DFT results

MgCd₂HgS₄ in I4̄2m (biaxial ε_∥ = +0.5%, (001) plane) was studied in mBEEF, where its atomic volume equals 25.1 Å³/atom.
CsCl-type TiAl was studied in GGA-PBEsol, where its E_f equals -0.27 eV/atom. In experiments on TiAl (P4/mmm), the formation enthalpy is -70.2 kJ/mol.
Within PET-MAD-S 1.6 (machine-learned potential), Sn5Ge4Si in Imm2 is found to have a frequency of the lowest Γ-point optical mode (negative values denote imaginary frequencies) of 37.15 cm^-1.
NiCu₂ in Cmcm (cell parameters taken from TiCu₂) was studied in r²SCAN, where its average nearest-neighbor distance ⟨d_NN⟩ equals 2.569 angstrom and its average Ni-site bond length (12 nearest neighbors) equals 2.636 angstrom.
Within r2SCAN+D3(BJ), VF5 in P4/n (at 3 GPa) is found to have a frequency of the lowest Γ-point optical mode (negative values denote imaginary frequencies) of 96.91 cm^-1.
Within GGA-PBEsol, HfZrCu in P4/mmm (cell parameters taken from HfTiCu) is found to have an out-of-plane (c-axis) ρλ product of 19.21 10⁻¹⁶ Ω m².
K2OsO2Br3Cl in Fmm2 was studied in HSE, where its highest Gamma-point phonon wavenumber of the calculated cell equals 1005 cm^-1.
Ge₄SiC₃ in P3m1 was studied in GGA-PBEsol, where its frequency of the lowest Γ-point optical mode (negative values denote imaginary frequencies) equals 45.81 cm^-1.
SrZn3Ga in I4mm was studied in r²SCAN, where its E_f equals -0.33 eV/atom.
AlLaAg2 in R-3m was studied in SCAN+rVV10, where its atomic volume equals 22.5 Å³/atom.
In₂NP in P3m1 (biaxial ε_∥ = -1.5%, (0001) plane) was studied in r²SCAN, where its lattice strain perpendicular to the (0001) planes equals 1.058 %.
Rb₂PdF₅ in P4/mmm was studied in HSE, where its compression modulus equals 22 GPa.
Within GGA-PBEsol, Ta2NbIr in P4/mmm is found to have an atomic volume of 16.5 Å³/atom.
CaZnC2N4 in R-3m (1 + 1 superlattice) was studied in r²SCAN, where its calculated E_gap equals 3.23 eV.
Within HSE, In₂Al₂PSb₂As in Pmm2 is found to have an atomic volume of 27.9 Å³/atom.
RuGe₂ in C2/m (+1% strain along [100], no Poisson relaxation) was studied in HSE (remark: doubtful), where its calculated E_g (direct) equals 0.563 eV.
Within GGA-PBEsol, Cs₂NaAlBr₆ in Fm3̄m is found to have a static dielectric constant of 8.4.
Within MEAM (force field), Mn₅Fe in P6̄2m (shear strain of +3.38% between the [112̄0] and [11̄00] directions) is found to have a frequency of the lowest Γ-point optical mode (negative values denote imaginary frequencies) of 110.1 cm^-1.
Within GGA-PBEsol, ScYSe₃ in P2₁/m is found to have a frequency of the lowest Γ-point optical mode (negative values denote imaginary frequencies) of 42.76 cm^-1.
HfPt in P2₁/m was studied in GGA-PBEsol (remark: doubtful: it relaxed to a cell whose proportions differ from the given one's by over 8%), where its calculated E_gap equals 0.00 eV.
Within rVV10, TlSrFCl2 in P21/m is found to have an E_f of -2.39 eV/atom.
Al4P3Sb in Amm2 (+2% uniaxial strain along [100], other dimensions held) was studied in r²SCAN, where its E_strain equals 4.019 meV per atom and its stress along the uniaxial loading direction (positive for tension) equals 2.823 GPa.
BaPt₂Cu₂ in I4/mmm was studied in GGA-PBEsol, where its atomic volume equals 19.2 Å³/atom.
Sr₂AuAs in R3m was studied in GGA-PBEsol, where its E_f equals -0.81 eV/atom.
Within GGA-PBEsol, InB₃P₂Sb₂ in C2 is found to have a compression modulus of 103 GPa.
ScAgZnAl in F-43m (+1% biaxial strain in the (001) plane) was studied in r²SCAN, where its average Fermi velocity equals 8.380 10⁵ m/s, its E_strain equals 0.563 meV per atom and its direction-averaged in-plane stress σ_ip (positive for tension) equals 0.719 GPa.
Within HSE, WO₂Cl₂ in Pmc2₁ (biaxial ε_∥ = -3%, (100) plane) is found to have a calculated E_g (direct) of 2.594 eV. In the lab, unstrained WO2Cl2 (Cc) shows a band gap of 2.8 eV (UV-vis diffuse reflectance).
Within mBJ, CdHgZnTe₃ in P3m1 is found to have a harmonic average of the effective mass of holes over crystal directions of 0.222 m0.
Within HSE, SrLiAs in P6₃/mmc is found to have a calculated E_gap of 1.90 eV.
ordered Ga₀.₇₅Al₀.₂₅As in P4̄m2 was studied in r²SCAN (remark: without LO-TO splitting), where its top zone-centre optical mode equals 384 cm^-1.
Within DFT-LDA, BeZn₄S₄Te in R3m (remark: doubtful: it includes the strain energy of another functional's geometry) is found to have an E_f of -0.75 eV/atom.
Within r²SCAN, LaSc₂In₃ in P4/mmm is found to have an atomic volume of 25.0 Å³/atom.